WAg2Cu (I4/mmm) / r²SCAN / calculated band gap 0.00 eV
CdGa4P4Se (R3m), -0.5% uniaxial strain along [0001] / DD-r²SCANH / calculated band gap 2.30 eV
ZrPt2Se6 (P-3m1), at 8 GPa / r²SCAN+rVV10 / calculated band gap 0.00 eV
NaLiSn2Br6 (R3), on the lattice of NaLiSn2Cl6 / HSE06 / calculated band gap 3.14 eV
Hg2Cd2SeTe3 (Fmm2) / HSE06 / calculated band gap 0.61 eV
Ta2Ti2GeSi (P4mm) / r²SCAN+SOC / calculated band gap 0.00 eV
CdZn3S4 (Amm2), +1.6% biaxial strain in the (001) plane, other dimensions held / HSE06 / calculated band gap 2.73 eV; vs experiment: Cd0.25Zn0.75S (alloy, P63mc): band gap 3.2 eV (film, optical absorption)
CdPbSSe (P-6m2) / PBEsol+U / calculated band gap 0.41 eV
Mg3Hg2O5 (I4/mmm) / PBEsol / calculated band gap 0.00 eV
Zn3S2Se (P6_3mc) / HISS / calculated band gap 3.25 eV
zinc-blende GaAs (F-43m) / HSE06 / calculated band gap 1.43 eV; vs experiment: band gap 1.4 eV (zincblende)
ZrCoZn (Cmcm), -1.6% uniaxial strain along [001] / HSE06 / calculated band gap 0.00 eV
Y3InO (Pm-3m) / HISS / calculated band gap 0.00 eV
LuNi2Si2 (I4/mmm), +2% uniaxial strain along [100] / HSE06 / calculated band gap 0.00 eV
SrHOBr (P6_3mc) / HSE06 / calculated band gap 5.78 eV
RbFeF6 (R-3m) / evGW0@r²SCAN / calculated band gap 6.91 eV